DFT results

At the r²SCAN level, Hg3Tl (Pm-3m) shows an enthalpy of formation of -0.04 eV atom⁻¹.
At the HSE06 level, Cs2GeBr6 (Fm-3m) shows a computed band-gap energy of 1.80 eV.
At the r²SCAN+rVV10 level, Mg4NF5 (Cmmm) shows a ρ of 3.17 g cm⁻³, a decomposition energy ΔE_d (compound minus competing phases) of 60 meV per atom and an E_coh of 4.75 eV atom⁻¹.
At the r²SCAN, for the best-conducting or the mean polarisation level, Li5Sn2 (#166) (remark: above a zero of ε1 at 1.59 eV that is too damped to count) shows a lowest plasmon energy for the most conductive or the average polarisation of 12.22 eV.
At the DD-r²SCANH with spin-orbit coupling level, Ba2ZrTiO6 (Amm2) shows a computed band-gap energy of 5.09 eV. In the lab, Ba2ZrTiO6 (alloy, Pm-3m) shows a band gap of 3.3 eV (diffuse reflectance).
At the r²SCAN level, Rb2AgPdCl5 (P4/mmm) shows a ρ of 3.63 g cm⁻³, a decomposition energy ΔE_d (compound minus competing phases) of 9 meV per atom and an E_coh of 3.06 eV atom⁻¹.
According to r²SCAN, Aurivillius-phase BaBi2Nb2O9 has a ρ of 7.67 g cm⁻³, a decomposition energy ΔE_d (compound minus competing phases) of 21 meV per atom and an E_coh of 5.67 eV atom⁻¹.
At the r²SCAN+rVV10 level, Pt2TiS6 (#164) shows a ρ of 6.05 g cm⁻³, a decomposition energy ΔE_d (compound minus competing phases) of 7 meV per atom and an E_coh of 4.75 eV atom⁻¹.
At the vdW-DF-cx level, Sn2TaS2 (R-3m) shows a total magnetic moment per atom of 0.00 μ_B/atom.
According to PBEsol, Au4Sn5 (#87) (wavelength: 633, thickness: 10) has a CIELAB chroma of 1, a fraction of incident solar radiation absorbed by a flat surface of 25 %, a light transmittance τ_v of a layer of thickness 10 nm under daylight illumination of 17 %, a width of the energy window where the principal components of Re ε differ in sign of 0.00 eV, a reflectivity difference ΔR between polarisations at λ = 633 nm of 10 points and a volume-normalized absorption cross-section of a small spherical particle in water, averaged over λ = 400–700 nm of 11.2 μm² per μm³.
At the rev-vdW-DF2 level, Na2AsS2Cl (#7) shows an enthalpy of formation of -1.07 eV atom⁻¹.
At the r²SCAN level, LiZr2N3 (#71) shows an enthalpy of formation of -1.70 eV atom⁻¹.
At the r²SCAN level, CdIn2S4 (#164) shows a total magnetic moment per atom of 0.00 μ_B/atom.
At the r²SCAN+rVV10 level, SrI2 (#225) shows a total magnetic moment per atom of 0.00 μ_B/atom.
At the r²SCAN+rVV10 level, SbOBr (#62) shows a total magnetic moment per atom of 0.00 μ_B/atom.
According to PBEsol, SrCa3Zr4O12 (#105) has a cell volume per atom of 13.1 A^3/atom.
At the r²SCAN, of the electrons alone, at long wavelengths level, LuCuO2 (R-3m) shows a refractive index of 2.190 and a birefringence δ of 0.177.
At the r²SCAN+rVV10 level, Ba2ZnI2Cl4 (Fmm2) shows a total magnetic moment per atom of 0.00 μ_B/atom.
At the r²SCAN level, YbCuSi (P63/mmc) shows a ρ of 7.84 g cm⁻³, a decomposition energy ΔE_d (compound minus competing phases) of -35 meV per atom, an E_coh of 4.10 eV atom⁻¹ and a Fermi-level density of states of 1.58 per eV per atom.
At the r²SCAN+rVV10 level, Th2O2Te3 (P4mm) shows a lowest optical phonon frequency at Γ of 49 1/cm and a maximum phonon frequency ω_max at the Gamma point (no NAC) of 405 1/cm.
According to r²SCAN, Na4AuTl (#69) has a fraction of incident solar radiation absorbed by a flat surface of 30 %, a −ε′/ε″ (633 nm) of 1.05, a 633 nm reflectivity of 74 % and a light transmittance τ_v of a layer of thickness 10 nm under daylight illumination of 39 %.
According to an independent-particle absorption spectrum (r²SCAN, shifted to HSE06's gap), KNbMoO6 (#1) has a birefringence at 589 nm of 0.168, an index of refraction at 589 nm of 2.31 and a computed energy of the absorption threshold above the fundamental gap of 0.52 eV.
At the r²SCAN+D4 level, DyOBr (#129) shows a cell volume per atom of 20.3 A^3/atom.
At the r²SCAN+U level, GaCrO3 (#161) shows a m*_DOS,e of 3.09 mₑ, a minimum interband spacing to the next-higher band over near-edge electron states of 0.38 eV, a smallest principal value of the conduction-band effective mass tensor of 1.84 mₑ, an electron effective mass in the heaviest direction of 2.88 mₑ, an energy separation to the next conduction band at the CBM of 0.58 eV and a density of states effective mass of holes m_dh of 5.42 mₑ.